Computed values

ZrBaO3 in I4/mcm, (100) facet, slab thickness = 6.0 Å by PBE0@PBE -> theoretical Eg^dir 5.675 eV; vs measured: bulk ZrBaO3 (cubic perovskite, Pm-3m): smallest direct gap 4.86 eV (UV-visible transmittance)
BiSbSTe2 in R3m by HSE06@PBE -> theoretical Eg^dir 0.152 eV
B2NP in P3m1, (11-20) surface, 5.8 Å film by HSE06@PBE -> theoretical Eg^dir 1.822 eV
ScYN2 in P4/mmm, (110) facet, slab thickness = 4.7 Å by HSE06 -> theoretical Eg^dir 1.409 eV
AlBN2 in P3m1 by HSE06@PBE -> theoretical Eg^dir 6.333 eV
orthorhombic NaTaO3 in Pnma, (001) surface, 11.1 Å film by PBE -> theoretical Eg^dir 2.997 eV; vs measured: bulk NaTaO3 (orthorhombic perovskite, Pnma): band gap 4.0 eV
In3PAsSb in Imm2 by HSE06 -> theoretical Eg^dir 0.436 eV
rutile TiO2 by PBEsol -> theoretical Eg^dir 1.893 eV; vs measured: smallest direct gap 3.2 eV (rutile)
ordered LiTa0.5Nb0.5O3 in R-3, (11-20) facet, slab thickness = 7.7 Å by PBE0@PBE -> theoretical Eg^dir 5.411 eV
ZnSiN2 in P3m1, (11-20) surface, 9.1 Å film by HSE06@PBE -> theoretical Eg^dir 2.533 eV
BiSbSeTe2 in R3m, two-dimensional structure, 1L nanosheet by PBEsol+D3(BJ) -> theoretical Eg^dir 0.961 eV
stishovite (SiO2) in P4_2/mnm, (110) facet, slab thickness = 5.9 Å by HSE06@PBE -> theoretical Eg^dir 6.158 eV; vs measured: bulk SiO2 (P42/mnm): optical gap 8.75 eV (single crystal, 290 K, optical absorption threshold)
Na3AlGeSe in Ima2, (010) surface, 6.9 Å film by HSE06@PBE -> theoretical Eg^dir 1.259 eV
PbTe in Fm-3m, (110) surface, 4.5 Å film by RPBE -> theoretical Eg^dir 1.317 eV; vs measured: bulk PbTe (rocksalt, Fm-3m): smallest direct gap 0.32 eV (300 K)
MoSSe in P-3m1, sheet, 4 layers by rev-vdW-DF2 -> theoretical Eg^dir 1.605 eV
AuRbI3 in C2/m, (100) facet, slab thickness = 11.7 Å by optB88-vdW -> theoretical Eg^dir 0.574 eV